Calculated properties

Task: estimate the WC result for ordered Sn0.5Ge0.5O2 (No. 65).
Answer: calculated E_gap 0.52 eV

Q: What does GW (G₀W₀@PBE) give for ordered GeS0.5Te0.5 (No. 8)?
A: The calculated E_gap is 0.49 eV.

Task: estimate the r²SCAN0 result for Ge5Si (No. 44) (ε_biax = +1% in the (001) plane) (remark: doubtful: the step to a band edge, which was taken from another method's bands, may not hold here).
Answer: calculated E_gap 1.64 eV

Task: estimate the PBEsol result for ilmenite-type MgSnO3 (No. 148).
Answer: calculated E_gap 2.71 eV
As measured, MgSnO3 (phase not stated) has an optical gap of 3.38 eV (film, direct allowed, spray-deposited from 1:1 Mg:Sn solution, annealed at 500 C, Tauc plot).

Q: What does HSE06@PBE give for Li2CdZnP2 (R3m)?
A: The calculated E_gap is 1.83 eV.

Task: estimate the optB86b-vdW result for Ta2CN (No. 156) (ε_biax = -1% in the (0001) plane).
Answer: calculated E_gap 0.00 eV

Task: estimate the HSE06 result for a sheet of ZrTiTe4 (+2.4% biaxial strain in its plane).
Answer: calculated E_gap 0.00 eV

Task: estimate the PBEsol result for Ga5N2As3 (No. 5).
Answer: calculated E_gap 0.17 eV

Task: estimate the LAK result for BaCaZr2O6 (P4/mmm).
Answer: calculated E_gap 3.96 eV

Task: estimate the HSE06 result for In4GaBi5 (R3m).
Answer: calculated E_gap 0.00 eV

Q: What does HSE06@PBE give for ordered AlSe0.5S0.5 (No. 156)?
A: The calculated E_gap is 1.98 eV.

Task: estimate the PBE+D3 result for AsF5 (I4/m) (remark: doubtful: it relaxed to a cell whose proportions differ from the given one's by over 8%).
Answer: calculated E_gap 3.07 eV

Q: What does GW (G₀W₀@PBE) give for Ga4Te2SeS (P3m1)?
A: The calculated E_gap is 0.50 eV.

Task: estimate the LDA result for ordered Hg0.5Zn0.5Te (No. 12).
Answer: calculated E_gap 0.00 eV

Q: What does PBEsol give for sphalerite-type CdSe?
A: The calculated E_gap is 0.37 eV.
As measured, CdSe (F-43m) has a band gap of 1.7 eV (sphalerite, 300 K, direct).

Task: estimate the PBEsol result for Sr2RuSnO6 (No. 87) (ε_biax = -1.6% in the (001) plane).
Answer: calculated E_gap 0.00 eV

Q: What does GW (G₀W₀@PBE) give for anatase TiO2 (I41/amd)?
A: The calculated E_gap is 3.52 eV.
In the lab, it shows a band gap of 3.2 eV (anatase, bulk value).

Q: What does HSE06@PBE give for ZnTe (No. 181) (ε_biax = +1.5% in the (0001) plane)?
A: The calculated E_gap is 0.98 eV.
When unstrained ZnTe (sphalerite, F-43m) is measured, the band gap is 2.2 eV.

Q: What does BLYP+D3(BJ) give for B3N2P (No. 44) (uniaxial strain ∥ [100]: +0.8%)?
A: The calculated E_gap is 1.29 eV.

Q: What does GW (G₀W₀@PBE) give for Al5BN6 (No. 156)?
A: The calculated E_gap is 5.73 eV.

Task: estimate the HSE06@PBE result for SiO2 (No. 5) (ε_biax = +2% in the (001) plane).
Answer: calculated E_gap 7.32 eV
When unstrained SiO2 (phase not stated) is measured, the band gap is 9.0 eV (indirect).

Task: estimate the HSE06 result for CdZnSSe (P3m1).
Answer: calculated E_gap 1.67 eV
When Cd0.5Zn0.5S0.5Se0.5 (wurtzite, P63mc) is measured, the band gap is 2.45 eV (film, 300 K, optical transmission).

Task: estimate the PBE result for ordered Sc0.5Ga0.5N (No. 33).
Answer: calculated E_gap 3.28 eV

Task: estimate the PBE result for Ba3HfSn2O9 (No. 123).
Answer: calculated E_gap 1.23 eV